Calculated properties

Calculations on K2Sn2S5 [C2/c] with r2SCANh yield a calculated band-gap energy of 2.46 eV. Experiment gives it a band gap of 2.36 eV (monoclinic). Calculations on B1 AgBr with OFR2 yield a calculated band-gap energy of 0.82 eV. When it is measured, the band gap is 2.5 eV (powder, UV-vis diffuse reflectance). Calculations on CdI2-type GeI₂ [P-3m1, trigonal] with rev-vdW-DF2 yield a calculated band-gap energy of 1.89 eV. In experiments on GeI2 (P-3m1), the band gap is 2.59 eV (optical measurement). With B3LYP, we obtain for MgO [Fm-3m, cubic] (on the r2SCAN structure) a calculated band-gap energy of 7.06 eV. When it is measured, the band gap is 7.8 eV (magnesia). With HSE06+D3, we obtain for CsMnBr3 [P63/mmc] a calculated band-gap energy of 4.75 eV. With PBE0, we obtain for Ti4O7 [P-1] a calculated band-gap energy of 2.21 eV. In the lab, Ti4O7 (phase not stated) shows an optical gap of 0.25 eV (low-temperature phase, absorption onset near 5 um, optical absorption onset). Calculations on LaPO4 [P21/c] with r2SCANh yield a calculated band-gap energy of 6.86 eV. In the lab, LaPO4 (P21/c) shows an optical gap of 8.0 eV (host exciton creation energy near 10 K). Calculations on NaCl-type TmTe (4f electrons in the valence) with PBE+U yield a calculated band-gap energy of 0.55 eV. Experimentally, it has a band gap of 0.3 eV (approximate value). Calculations on Tl₂TeBr₆ [P4/mnc, tetragonal] (on the r2SCAN+rVV10 structure) with HSE06 yield a calculated band-gap energy of 2.63 eV. As measured, it has an optical gap of 2.06 eV (optical). With B3LYP, we obtain for K₂Ce(PO₄)₂ [I4₁/amd, tetragonal] (on the r2SCAN structure) a calculated band-gap energy of 3.39 eV. Measurements on K2Ce(PO4)2 (P21/c) find a band gap of 2.46 eV (optical absorption). With QSGW, we obtain for HgCl2 [Pnma] (on the r2SCAN+rVV10 structure) a calculated band-gap energy of 6.08 eV. Experimentally, HgCl2 (Pnma) has a band gap of 4.4 eV. With vdW-DF3-opt2, we obtain for uvarovite garnet Ca₃Cr₂Si₃O₁₂ a calculated band-gap energy of 2.25 eV. Calculations on zinc-blende MgS with revPBE+D3 yield a calculated band-gap energy of 3.79 eV. With r2SCANh, we obtain for rutile MnF₂ [P4₂/mnm, tetragonal] (on the r2SCAN+U structure) a calculated band-gap energy of 4.23 eV. In experiments on it, the band gap is 9.0 eV (rutile). With HSE06, we obtain for InF₃ [R-3c, rhombohedral] a calculated band-gap energy of 6.33 eV. In the lab, it shows a band gap of 8.2 eV. Calculations on layered Cs₃Sb₂I₉ (on the r2SCAN+rVV10 structure) with HSE06 yield a calculated band-gap energy of 1.84 eV. Experiment gives it a band gap of 2.05 eV (layered perovskite). With r2SCAN+D3, we obtain for skutterudite RhSb₃ a calculated band-gap energy of 0.00 eV. With r2SCANh, we obtain for H₄B₂O₄ [P2₁/c, monoclinic] a calculated band-gap energy of 6.07 eV. With AM05, we obtain for tetragonal PtS a calculated band-gap energy of 0.53 eV. As measured, it has a band gap of 0.64 eV (thermal gap). With B3LYP, we obtain for rhodochrosite (MnCO₃) a calculated band-gap energy of 5.46 eV. With HISS, we obtain for rock-salt CrN (on the r2SCAN structure) a calculated band-gap energy of 2.23 eV. Calculations on Na₂CdGe₂S₆ [Cc, monoclinic] (on the r2SCAN structure) with G0W0 from r2SCAN yield a calculated band-gap energy of 4.09 eV. With HSE06+D3, we obtain for rock-salt VN a calculated band-gap energy of 1.24 eV. In experiments on VN (Fm-3m), the band gap is 0 eV (NaCl type, a metal, no gap). With r2SCANh, we obtain for Pb₄Ga₄GeS₁₂ [P-42₁c, tetragonal] (on the r2SCAN structure) a calculated band-gap energy of 3.21 eV. Experimentally, it has a band gap of 2.35 eV (tetragonal, approximate). With optB86b-vdW, we obtain for antimonselite (Sb₂Se₃) a calculated band-gap energy of 0.81 eV. In experiments on Sb2Se3 (Pnma), the band gap is 1.2 eV (orthorhombic, 0 K, approximate). With QSGW, we obtain for SnGeS3 [P21/c] (on the r2SCAN+rVV10 structure) a calculated band-gap energy of 2.94 eV. As measured, it has a band gap of 2.23 eV. With r2SCANh, we obtain for BaLa₂In₂Se₇ [Pbam, orthorhombic] a calculated band-gap energy of 1.74 eV. Calculations on Ce₆Si₄S₁₇ [P-1, triclinic] (on the r2SCAN structure) with PBE0 yield a calculated band-gap energy of 4.31 eV. In experiments on it, the band gap is 2.56 eV (triclinic). With r2SCAN0, we obtain for InNbO₄ [P2/c, monoclinic] a calculated band-gap energy of 6.08 eV. Calculations on beta-NaFeO2-type LiGaS₂ (on the r2SCAN structure) with HSE06 with spin-orbit coupling yield a calculated band-gap energy of 4.23 eV. In the lab, LiGaS2 (Pna21) shows a band gap of 3.93 eV (300 K, optical absorption). Calculations on LaRhO₃ [Pnma, orthorhombic] with PBE+D3 yield a calculated band-gap energy of 0.57 eV. In the lab, it shows a band gap of 1.6 eV. With DD-r2SCANH with spin-orbit coupling, we obtain for chalcopyrite LiGaTe₂ [I-42d, tetragonal] (on the r2SCAN+rVV10 structure) a calculated band-gap energy of 2.57 eV. When it is measured, the band gap is 2.41 eV (chalcopyrite, single crystal, 298 K).